PBEsol run on HfSnO4 (Cmmm, #65) finished: mean atomic volume = 12.3 Å³ per atom
PBEsol run on K2AlInTe4 (I-42m, #121) finished: mean atomic volume = 32.3 Å³ per atom
LDA run on SnGeSb4Te5S3 (Cm) finished: mean atomic volume = 27.9 Å³ per atom
PET-OMat-S (machine-learned potential) run on Fe3CoNi4B4 (Amm2, #38) finished: mean atomic volume = 8.8 Å³ per atom
MACE-MPA-0 (machine-learned potential) run on Pd3Pt2NiSi2Ge (Pm) finished: mean atomic volume = 14.3 Å³ per atom
PET-OMat-S (machine-learned potential) run on TiAuCu2 (P4/mmm, #123) finished: mean atomic volume = 14.6 Å³ per atom
PBEsol run on CdZnSeS (R3m) finished: mean atomic volume = 23.4 Å³ per atom
PBEsol run on MgCoF4 (Cmmm) finished: mean atomic volume = 11.3 Å³ per atom
EAM (force field) run on B2 WMo finished: mean atomic volume = 15.9 Å³ per atom
r²SCAN run on cubic CsSnBr3 (Pm-3m, #221) finished: mean atomic volume = 39.6 Å³ per atom
PBE run on Y2TaNbO8 (P2, #3) finished: mean atomic volume = 12.5 Å³ per atom
MACE-MPA-0+D3(BJ) (machine-learned potential) run on ScSbSe2Te (R3m) finished: mean atomic volume = 26.2 Å³ per atom
PBEsol run on In4AlSb5 (Cm, #8) finished: mean atomic volume = 33.4 Å³ per atom
PET-OMat-S (machine-learned potential) run on Ta4HfNbC6 (Cmmm) finished: mean atomic volume = 11.4 Å³ per atom
PET-OMat-S (machine-learned potential) run on ZrTiSi4 (Amm2, #38) finished: mean atomic volume = 15.6 Å³ per atom
PBE run on Cd3Zn2S5 (Cm, #8) finished: mean atomic volume = 23.5 Å³ per atom
PBEsol run on TaNbC (P3m1, #156) finished: mean atomic volume = 13.7 Å³ per atom
PBEsol run on CuInTe2 (I-42d) finished: mean atomic volume = 29.7 Å³ per atom [lab value: volume = 29.33 Å³/atom (diffraction)]
r2SCAN+D3(BJ) run on CdSn2CuO4 (P4mm, #99) finished: mean atomic volume = 14.5 Å³ per atom
MACE-MPA-0 (machine-learned potential) run on Ca4HfZr3S12 (Pm, #6) finished: mean atomic volume = 22.0 Å³ per atom
SevenNet-l3i5 (machine-learned potential) run on fcc Pd finished: mean atomic volume = 15.5 Å³ per atom [lab value: volume = 14.71 Å³/atom (diffraction)]
r²SCAN run on Sr3AsBr3 (Pm-3m) finished: mean atomic volume = 35.0 Å³ per atom
PBEsol run on MgO (Fm-3m, #225) finished: mean atomic volume = 9.4 Å³ per atom [lab value: volume = 9.34 Å³/atom (296 K, diffraction)]
PET-OMat-S+D3(BJ) (machine-learned potential) run on Cd2ZnS2Se (Imm2, #44) finished: mean atomic volume = 24.2 Å³ per atom